- rocksalt potassium fluoride: MS2 atomic volume 18.9 Å³ per atom [observed: volume = 19.11 Å³/atom (diffraction)]
- pyrite-type PtSb2 (Pa-3): r2SCAN meta-GGA C33 245 GPa, C44 57.5 GPa, C66 57.5 GPa [observed: C44 = 59 GPa (pyrite, single crystal, 298 K, ultrasonic pulse-echo)]
- MoB-type tungsten monoboride: r²SCAN+rVV10, corrected for spin-orbit coupling E_f -0.37 eV atom⁻¹ [observed: formation enthalpy = -63 kJ/mol (α, tetragonal Bg α-MoB-type, 298 K)]
- B2 HfCo (No. 221): HSEsol spin moment per Hf atom 0.29 μB, spin moment per Co atom 1.68 μB
- wittichenite BiCu3S3: DFT-LDA (remark: it relaxed far from the starting structure) maximum phonon frequency at Γ with the non-analytical term correction 372 cm-1
- rhombohedral BFO (No. 161): vdW-DF2, Reuss's bound, as under hydrostatic pressure compression modulus 77 GPa [observed: bulk modulus = 100 GPa (powder, synchrotron XRD in a diamond anvil cell at room temperature)]
- Cd4P2I3 (No. 61): BLYP atomic volume 32.9 Å³ per atom [observed: volume = 28.83 Å³/atom (diffraction)]
- hauerite (MnS2) (Pa-3): BLYP spin moment per Mn atom 4.09 μB [observed: ordered moment = 5 μB (for Mn, 4.2 K)]
- cobalt dibromide (No. 164), r2SCAN+U+rVV10 relaxed structure: r²SCAN+U+rVV10 with independent particles and HSE06's gap, where absorption reaches 1 per μm computed optical band gap 3.87 eV [observed: CoBr2 (P-3m1): band gap = 3.0 eV (film, 1 layer, scanning tunnelling spectroscopy)]
- monoclinic HfO2 (P21/c), on the r2SCAN structure: evGW0 computed energy gap 6.43 eV [observed: band gap = 6.0 eV (monoclinic, approximate)]
- silicon hexaboride (No. 221): r²SCAN+D4 cell parameter a 4.117 Å [observed: a = 4.13 Å (diffraction)]
- B2 RuGa (No. 221): PBE0 cell parameter a 2.994 Å [observed: a = 3.01 Å (CsCl type)]